## PbCd2SeTe2 (Imm2, No. 44)
mBJ results
remark: doubtful
hole eff. mass (directional harmonic avg.): 0.863 m0

## orthorhombic TiNiSi (Pnma, No. 62), -1% (001) biaxial strain
PBEsol results
volume per atom: 12.6 Å³/atom
experiment: unstrained TiNiSi (Pnma): volume = 13.19 Å³/atom (diffraction)